rock-salt HfN (Fm-3m) by PBEsol => crystallographic density Dx 13.97 g/cm^3, a 4.507 angstrom [lab value: density 14 g/cm³, a = 4.521 Å (rocksalt, diffraction)]
niobium oxide (Nb2O5) (Pbam), +1% uniaxial deformation along [010] by r2SCAN (remark: doubtful) => electron effective mass m* 1.06 m₀ [lab value: unstrained Nb2O5 (phase not stated): electron mass 3 m_e (density-of-states)]
europium chromium silicide (EuCrSi3) (P6_3mc) by PBE+U => formation energy -0.32 eV atom⁻¹
hafnium zirconium oxide (HfZrO4), 2D sheet, εyy = +2%, other strain components zero, y in-plane and ⊥ shortest lattice vector by PBEsol => E_vac − E_CBM 3.39 eV
calcium lanthanum selenide (CaLa2Se4) (I-42d), at the lattice parameters of CaLa2S4 by PBEsol => electron effective mass m* 0.39 m₀
AgCu5I6 (Pm), +1.5% uniaxial strain along [010] by PBE+D3+SOC => calculated min. direct gap 1.120 eV
copper oxide (Cu2O) (Pn-3m), +1% uniaxial deformation along [111] by PBEsol => calculated band-gap energy 0.54 eV [lab value: unstrained Cu2O (Pn-3m): band gap 2.17 eV (0 K, direct)]
Ag2In2SSe3 (C2), -1.5% uniaxial deformation along [100] by PET-MAD-S 1.6 (machine-learned potential) => strain energy 0.536 meV atom⁻¹, uniaxial stress (+ tensile, − compressive) -0.410 GPa
SnPbO2 (Cm) by HSE06@PBE => calculated min. direct gap 2.225 eV
rubidium platinum palladium carbide (Rb4PtPdC4) (P-3m1), biaxially strained by +3% in the (0001) plane by PET-MAD-S 1.6 (machine-learned potential) (remark: without LO-TO splitting) => ω_max(Γ) 1810 cm-1
hafnium niobium titanium oxide (HfNbTi2O8) (Cmm2) by SevenNet-0 (machine-learned potential) => frequency of the lowest Γ-point optical mode (negative values denote imaginary frequencies) 74.60 cm-1
Au9Ag2NiIn3 intermetallic (P3m1) by PBE => cell volume per atom 20.5 Å3/atom